AuGa (space group Pnma) / PET-OMat-S (machine-learned potential) (remark: doubtful: it relaxed to a cell whose proportions differ from the given one's by over 8%) / mean atomic volume 18.4 Å³ per atom; vs measured: volume = 17.14 Å³/atom (diffraction)
MgO (space group Fm-3m) / SevenNet-0+D3(BJ) (machine-learned potential) / mean atomic volume 9.3 Å³ per atom; vs measured: volume = 9.34 Å³/atom (diffraction)
HfTaSi4 (space group C2/m) / r²SCAN / mean atomic volume 15.5 Å³ per atom
Ba3Al3Si2Ge (space group R32) / GGA-PBE / mean atomic volume 28.2 Å³ per atom
ordered TiSi0.5Ge0.5 (space group C2/m) / GGA-PBEsol / mean atomic volume 14.9 Å³ per atom
Ga5AlSb6 (space group Cm) / PET-MAD-S 1.6 (machine-learned potential) / mean atomic volume 29.0 Å³ per atom
ordered In0.5Ga0.5As0.75Sb0.25 (space group Pm) / PET-MAD-S 1.6 (machine-learned potential) / mean atomic volume 27.0 Å³ per atom
zincblende SiC / GGA-PBE / mean atomic volume 10.6 Å³ per atom; vs measured: volume = 10.35 Å³/atom (diffraction)
Pb2LaNbS5O (space group Pmm2) / GGA-PBEsol / mean atomic volume 25.2 Å³ per atom
Al2PSb (space group R3m) / GGA-PBE / mean atomic volume 25.2 Å³ per atom
PbGe5 (space group C2/m) / PBE+D3 / mean atomic volume 26.5 Å³ per atom
ZrSnGe2O8 (space group P-1) / GGA-PBE / mean atomic volume 10.4 Å³ per atom